First-principles data

Crystal	Space group	System	Method	Bulk modulus B [GPa]	experimental value
triclinic WNBr₃	P-1, #2	-	r2SCAN+rVV10	16	-
Ba2Ag5BiTe6	C2/m	-	r2SCAN+rVV10	41	-
cubic Ga₄Ni₇Hf₄	P-43m, #215	-	PBE	151	-
hexagonal CdPtLa	P-62m, #189	-	r2SCAN	89	-
tetragonal RuNaGe₄	I4/mcm, #140	-	r2SCAN	49	-
Ti4NbAl3	I4/mmm	no spin	r2SCAN	128	-
scheelite-type LuVO4	I41/a	-	r2SCAN	166	LuVO4 (I41/amd): bulk modulus = 147 GPa (powder, high-pressure X-ray diffraction in methanol-ethanol)
orthorhombic PtCe	Cmcm, #63	-	PBE	95	-
monoclinic LuAgS₂	P2₁/c, #14	-	r2SCAN	58	-
LaCuSb2	P4/nmm	-	r2SCAN	70	-
tetragonal Rh₃NiAs₂	P-4m2, #115	-	PBE	189	-
Lu2HfO5	C2/c	-	r2SCAN	170	-
tetragonal AuNaS	P4₂/ncm, #138	-	PBE	31	-
trigonal GaVTiC	P-3m1, #164	-	r2SCAN	169	-
monoclinic CaSrN₂	C2/m, #12	-	r2SCAN	55	-
orthorhombic NaGeBr₃	Cmcm, #63	-	r2SCAN+rVV10	29	-
orthorhombic Pt₂ScGe	Cmcm, #63	-	r2SCAN	171	-
orthorhombic ReW₂B₆	Cmcm, #63	non-spin-polarized	PBE	320	-
double perovskite WCaSr₂O₆	P2₁/c, #14	-	r2SCAN	128	-
trigonal Zn₂CuIrLi₂	P3m1, #156	-	r2SCAN	97	-
cubic Pt₇Sb	Fm-3m, #225	-	r2SCAN	239	-
cubic NiY	Pm-3m, #221	-	r2SCAN	90	-
AgBaF4	I4/mcm	-	r2SCAN	56	-
tetragonal Os₃EuSi₃	I4/mmm, #139	-	r2SCAN	177	-